Calculated properties

YPd2Al [No. 194], shear strain of +1.12% between the [11-20] and [1-100] directions by HSE03 → calculated electronic band gap 0.00 eV
ordered In0.75Ga0.25P0.75As0.25 [No. 160] by r2SCAN+D3(BJ)-ATM → formation energy -0.36 eV/atom
HfPtNiGa [No. 216] by DFT-HSE06 → volume per atom 15.3 A^3/atom
SrGaB2O6 [No. 148], (0001) plane strained biaxially by -0.5% by DFT-HSE06 → calculated electronic band gap 0.00 eV
CdI2-type hafnium disulfide, (0001) plane strained biaxially by +0.75% by rev-vdW-DF2 → total energy per atom referenced to zero strain 1.149 meV atom⁻¹, ⟨σ_∥⟩ (tension positive) 1.229 GPa
tin disulfide [No. 166], +4.5% strain along the [1-100] axis, no transverse cell relaxation by HSE06+D3(BJ) → calculated electronic band gap 1.87 eV [lab value: unstrained SnS2 (2H polytype, hexagonal layered, P-3m1): band gap 2.25 eV (single crystal, 300 K, FTIR optical absorption)]
TiNbRu3Ag [No. 38] by MACE-MPA-0 (machine-learned potential) → volume per atom 15.4 A^3/atom
ScPdNiIn [No. 216] by DFT-r2SCAN → volume per atom 16.3 A^3/atom
InGa2Al3Sb6 [No. 156], (11-20) plane strained biaxially by -2% by DFT-r2SCAN → a 4.351 Å, unit cell dimension c 21.14 Å, density 5.024 g/cm^3, average distance from each atom to its closest neighbor 2.642 Å, d_min(Ga–first shell) 2.626 Å, largest Ga–ligand distance in the first coordination shell 2.675 Å
NaCd2GaS4 [I-42m] by rev-vdW-DF2 → conduction-band effective mass 0.17 m0
Ti6InSn [No. 187] by SCAN+rVV10 → formation energy -0.32 eV/atom
BaPdSnSi2 [No. 107] by DFT-HSE06 → elastic stiffness c33 116.7 GPa, elastic stiffness c44 46.08 GPa, ν_H 0.269, polycrystalline longitudinal elastic wave velocity v_l 4.552 km/s, polycrystalline transverse sound velocity 2.558 km/s, θ_D from the mean sound velocity 301.2 K